Fe4Mn19C6 [Imm2, #44] by PBE -> lattice parameter along the a axis 7.359 Å, cell length b 10.39 Å, c 7.352 Å
Li2PNO2 [Cmc21], +2% biaxial strain in the (010) plane by PBEsol -> lattice parameter along the a axis 9.212 Å, cell length b 5.342 Å, c 4.796 Å, mass per unit volume 2.557 g/cm³, average nearest-neighbour interatomic distance 1.705 Å, minimum first-shell distance around P 1.561 Å [measured: Li2PNO2 (Cmc21): a = 9.069, b = 5.4, c = 4.686 Å (powder X-ray diffraction, on the paper's own axes)]
Ta2PdS6 [C2/m] by PBE+D3(BJ) -> lattice parameter along the a axis 11.59 Å, cell length b 3.245 Å, c 9.840 Å, mass per unit volume 6.532 g/cm³, average nearest-neighbour interatomic distance 2.400 Å, β angle of the conventional unit cell 114.8 degrees [measured: a = 11.787, b = 3.272, c = 9.971 Å (diffraction, on the paper's own axes)]
trigonal Se [P3221], at 4 GPa by r2SCAN+D3(BJ) -> lattice parameter along the a axis 3.953 Å, c 5.095 Å, mass per unit volume 5.707 g/cm³, average nearest-neighbour interatomic distance 2.407 Å, minimum first-shell distance around Se 2.407 Å, first-shell Se bond distance (max.) 2.407 Å [measured: Se (α, blue, hexagonal, P3121) at ambient pressure: density 4.79 g/cm³ (293 K); Se (γ, A8, P3121) at ambient pressure: a = 4.366, c = 4.954 Å (298 K)]